Simulation summary

Within PBEsol, ZrSi5N8 (F-43m) is found to have a density of 4.431 g/cm³, an average nearest-neighbor distance ⟨dNN⟩ of 1.860 angstrom, a cell length a of 8.017 angstrom and an average of the 4 shortest interatomic distances from the Zr site of 1.976 angstrom.

Within SCAN, Ti2SiGe3 (No. 5) (under uniaxial strain of +1% in the [001] direction) is found to have a near-Fermi-level density of states (DOS, window half-width ≈ 0.2 eV) of 0.349 states/eV per atom.

Within r2SCAN, hexagonal WO3 (No. 191) is found to have a mean atomic volume of 15 A^3/atom. Experimentally, WO3 (P6/mmm) has a volume of 14.99 Å³/atom (diffraction).

Within PBE+D3(BJ), PbCd2I6 (No. 160) is found to have a formation energy per atom of -0.9 eV/atom.

H (No. 139) (uniaxial ε_[001] = +2.4%, ε⊥ = 0) was studied in HSE06, where its calculated smallest direct gap equals 11.25 eV. In experiments on unstrained H2 (solid, P63/mmc), the optical gap is 11.1 eV (solid hydrogen, absorption edge, approximate).

A sheet of InSe was studied in PBE, where its EA equals 4.5 eV.

Within PET-OMat-S (machine-learned potential), FeCo2Sn3 (No. 65) (under uniaxial strain of +0.5% in the [100] direction) is found to have a total energy per atom referenced to zero strain of 0.122 meV atom⁻¹ and a σ_uniaxial (tensile > 0) of 0.442 GPa.

ScGe2SbTe5 (No. 156) was studied in r2SCANh, where its calculated energy gap equals 0.7 eV.

Within PBEsol, wurtzite GaN (No. 186) (under uniaxial strain of +1% in the [0001] direction) is found to have an average lateral strain of -0.187 %.

RuCo3Si8 (No. 166) was studied in SevenNet-0 (machine-learned potential), where its Hill-averaged shear modulus GH equals 13.00 GPa, its Young's modulus E in the Hill approximation equals 37.98 GPa, its elastic modulus C11 equals 172.5 GPa, its elastic modulus C12 equals 144.8 GPa, its elastic modulus C13 equals 156.2 GPa and its elastic modulus C33 equals 221.7 GPa.

Within PBEsol, Fe4Co3Ni (No. 25) (+2% (010) biaxial strain, out-of-plane dimension fixed) is found to have an average nearest-neighbor distance ⟨dNN⟩ of 2.470 angstrom, a shortest Ni–X distance (X in the first shell) of 2.457 angstrom and a maximum first-shell bond length around nickel of 2.573 angstrom.

TiAl3C3 (No. 194) was studied in PET-OMAD-S (machine-learned potential), where its formation energy per atom equals -0.3 eV/atom.

Hf3Zr3C4 (No. 156) (keeping the Hf3Ti3C4 lattice) was studied in LDA, where its near-Fermi-level density of states (DOS, window half-width ≈ 0.2 eV) equals 0.219 states/eV per atom.

SnCdSeTe (P4mm) was studied in PBE, where its mean atomic volume equals 29 A^3/atom.

SrHfO3 (No. 74) ((001) in-plane biaxial strain of -3%) was studied in WC (remark: doubtful), where its hole conductivity effective mass (directional harmonic mean) equals 0.666 m_e.

Pd2AuIn (No. 225) (under 5 GPa pressure) was studied in LDA, where its near-Fermi-level density of states (DOS, window half-width ≈ 0.2 eV) equals 0.364 states/eV per atom and its Fermi velocity averaged over the Fermi surface equals 9.321 10⁵ m/s.

Nb2WMo (No. 25) was studied in MACE-MPA-0 (machine-learned potential), where its Hill-averaged shear modulus GH equals 80.73 GPa and its Young's modulus E in the Hill approximation equals 219.4 GPa.

Within PET-OMAD-S+D3(BJ) (machine-learned potential), In3GaSe4 (No. 156) (under uniaxial strain of +1% in the [0001] direction) is found to have a mean atomic volume of 26 A^3/atom.

KCd4P3 (No. 166) was studied in r2SCAN, where its mean atomic volume equals 25 A^3/atom. Experiment gives it a volume of 24.20 Å³/atom (200 K, diffraction).

Within LDA, Nb3TaO8 (No. 21) (remark: doubtful: it includes the strain energy of another functional's geometry) is found to have a formation energy per atom of -3.0 eV/atom.

Within r2SCAN, YScSi2O7 (C2) (+1.2% biaxial strain in the (001) plane) (remark: without LO-TO splitting) is found to have a top zone-centre optical mode of 1050 cm^-1.

SnGe (P63/mmc) (at 6 GPa) was studied in revPBE, where its mean atomic volume equals 23 A^3/atom.

Within PBEsol, Ga4AlBP6 (No. 8) is found to have a formation energy per atom of -0.3 eV/atom.

Within r2SCAN+D3(BJ), AuGaS2 (No. 156) is found to have a density of 6.223 g/cm³, an average nearest-neighbor distance ⟨dNN⟩ of 2.368 angstrom, a cell length a of 3.924 angstrom, a unit-cell edge length c of 13.24 angstrom and an average of the 4 shortest interatomic distances from the Au site of 2.354 angstrom.